Computed values

Ga₂In₃AsSb₄ (R3m, No. 160); HISS; theoretical bandgap energy 0.31 eV
ordered Cd₀.₂₅Zn₀.₇₅O (Amm2, No. 38), lattice parameters set to MgZn₃O₄ values; TM; theoretical bandgap energy 0.24 eV; vs experiment: Cd0.25Zn0.75O (alloy, P63mc): band gap 2.46 eV (film, near-band-edge luminescence)
Nb5Hf (C2/m), -1.5% uniaxial strain along [100], other dimensions held; HSE12s+SOC; theoretical bandgap energy 0.00 eV
PbBeN₂ (I4̄2d, No. 122), lattice parameters set to BeGeN₂ values; DD-RSH-CAM+SOC; theoretical bandgap energy 1.75 eV
Cu3YAl2O6 (C2/m); r²SCAN; theoretical bandgap energy 2.28 eV
fluorite-type Sn₂Pt, -2.4% (110) biaxial strain; PBEsol; theoretical bandgap energy 0.00 eV
CaGe₃S₄ (Pm, No. 6), +1.2% (010) biaxial strain; GW (G₀W₀@r2SCAN); theoretical bandgap energy 1.13 eV
Al₃AsSb₂ (I4̄m2, No. 119), [001] axis strained by +3%, remaining dimensions unchanged; WC; theoretical bandgap energy 0.79 eV